## magnesium cyanamide (MgCN2) (R-3m, no. 166)
r²SCAN results
electronic permittivity: 3.21
lowest optical vibration at Γ: 260 cm⁻¹
highest vibration at Γ, with the longitudinal shift: 2284 cm⁻¹
polar coupling factor 1/ε∞ − 1/ε0: 0.1879

## CsRbNa2(O2)2 (P-3m1)
r²SCAN results
static dielectric constant: 8.0

## RaSrMg2S4 (radium strontium magnesium sulfide) (Cm, no. 8)
r²SCAN+rVV10 results
shear modulus: 22.6 GPa
Young's modulus: 59.1 GPa

## barium zinc oxysulfide (BaZnOS) (Cmcm, no. 63)
r²SCAN results
density: 5.33 g/cm³
energy above competing phases: -22 meV/atom
cohesive energy: 4.38 eV/atom

## Lu2TaReN6 (Pc)
r²SCAN+rVV10 results
static dielectric constant: 65.7

## PdIrO4 (palladium iridium oxide) (P2/m, no. 10)
r²SCAN results
magnetic moment: 0.00 μB/atom

## KIn(OH)4 (I-4)
r²SCAN results
formation energy: -1.29 eV/atom

## cadmium iodate (Cd(IO3)2) (P21, no. 4)
r²SCAN results
remark: without LO-TO splitting
highest zone-center phonon: 823 cm-1
observed: Cd(IO3)2 (P212121): highest zone-centre phonon = 813 cm⁻¹ (powder, 35 K, infrared absorbance)

## LiNbS2 (lithium niobium sulfide) (R3m, no. 160)
r²SCAN+rVV10 results
volume: 15.7 Å³/atom
observed: LiNbS2 (P63/mmc): volume = 15.49 Å³/atom (diffraction)

## huanzalaite (magnesium tungsten oxide)
r²SCAN results
density: 6.89 g/cm³
cohesive energy: 6.16 eV/atom
observed: density = 6.89 g/cm³

## Ta-V-Tc compound TaVTc2 (Fm-3m, no. 225)
r²SCAN results
volume: 14.8 Å³/atom

## tungsten(VI) dichloride dioxide (WO2Cl2) (Cc, no. 9)
HSE06+D3 results
theoretical band gap: 3.33 eV
observed: band gap = 2.8 eV (UV-vis diffuse reflectance)

## Si3(BO3)4 (I-43d, no. 220)
HSE results
theoretical band gap: 8.10 eV

## Zr2NbCN2 (I4/mmm)
isotropic Eliashberg theory in PBEsol results
superconducting temperature by isotropic Eliashberg theory: 5.3 K

## Na4CaBi2 (R3m)
r²SCAN+rVV10 results
magnetic moment: 0.00 μB/atom

## La2GeSiSe (R3m, no. 160)
GGA-PBEsol results
resistivity at 300 K: 38.4 μΩ cm

## half-Heusler ScRhTe
r²SCAN+rVV10 results
magnetic moment: 0.00 μB/atom

## NaCu4As2 (sodium copper arsenide) (R-3m, no. 166)
r²SCAN+rVV10 results
density: 6.38 g/cm³
energy above competing phases: 7 meV/atom
cohesive energy: 3.58 eV/atom
states at Fermi level: 0.28 per eV per atom

## silver aluminium selenide (AgAlSe2) (P-4m2, no. 115)
r²SCAN results
magnetic moment: 0.00 μB/atom

## HfZrO4 (I41/a)
r²SCAN results
electronic permittivity: 4.90
lowest optical vibration at Γ: 74 cm⁻¹
highest vibration at Γ, with the longitudinal shift: 735 cm⁻¹
mean frequency of the polar vibrations: 86 cm⁻¹

## NbTeI (R3m, no. 160)
r²SCAN+rVV10 with independent particles and G0W0's gap, where absorption reaches 1 per μm results
remark: by direct transitions alone, 0.57 eV above the indirect gap
photon energy at which absorption reaches 1 per μm: 1.58 eV

## Ruddlesden-Popper Ba2ZrS4, start: r²SCAN
GW (G0W0@r²SCAN) results
theoretical band gap: 1.78 eV

## InGa2Se2S (P1, no. 1)
r²SCAN results
electronic permittivity by r2SCAN: 6.66

## Zr-Nb-Ga compound ZrNbGa (I4/mmm, no. 139), element: Nb
a learned potential, harmonic, on a structure that the potential relaxed and DFT didn't results
lowest optical phonon at Γ (negative if imaginary) by a learned potential: 98 cm⁻¹
highest phonon at Γ without the LO shift by a learned potential: 266 cm⁻¹
lowest phonon among the waves that double the cell (negative if imaginary) by a learned potential: -49 cm⁻¹
most imaginary phonon (negative, or 0 if there is none) by a learned potential: -49 cm⁻¹
top of the phonon spectrum by a learned potential: 272 cm⁻¹